{"formula": "monoclinic S3 Se1 Sn2", "sg": "Cm", "case": "2D slab, 1 layer", "xc": "HSE06@PBE", "remark": "doubtful", "VBM depth below vacuum [eV]": 6.77}
{"formula": "trigonal zinc silicon nitride(11-20) slab", "sg": "P3m1", "case": "9.1 Å film", "xc": "r2SCAN", "VBM depth below vacuum [eV]": 5.19}
{"formula": "InTeI", "sg": "P21/c", "case": "sheet, 1 layer", "xc": "r2SCAN+D3(BJ)", "calculated E_g^dir [eV]": 2.380}
{"formula": "tetragonal Pb1 Se5 Sn4(110) slab", "sg": "I4/mmm", "case": "9.0 Å film", "xc": "SevenNet-l3i5 (machine-learned potential)", "surface formation energy [J m-2]": 0.20}
{"formula": "face-centered cubic titanium", "xc": "PET-MAD-S 1.6 (machine-learned potential)", "atomic volume [Å³/atom]": 17.7, "measured": "Ti (P63/mmc): volume 17.64 Å³/atom (diffraction)"}
{"formula": "monoclinic Al1 N6 Sc5", "sg": "C2/m", "case": "O_N center (next to 6 Sc), 1 in 12", "xc": "PBE", "a-axis length [Å]": 16.29, "unit-cell edge length b [Å]": 3.138, "lattice constant c [Å]": 5.453, "average distance from the dopant site to its 6 nearest neighbors [Å]": 2.271, "relative change in volume per atom [%]": -0.463}
{"formula": "rhombohedral Hf1 I2 N2 Zr1", "sg": "R3m", "xc": "PBE+D3(BJ)", "K_0 [GPa]": 54}
{"formula": "2H-SnS2", "sg": "P-3m1", "case": "sheet, 2 layers", "xc": "PBE0@PBE", "VBM depth below vacuum [eV]": 7.65, "measured": "SnS2 (P-3m1): ionisation energy 6.44 eV (single crystal, 300 K, slight surface contamination, possible band bending, XPS)"}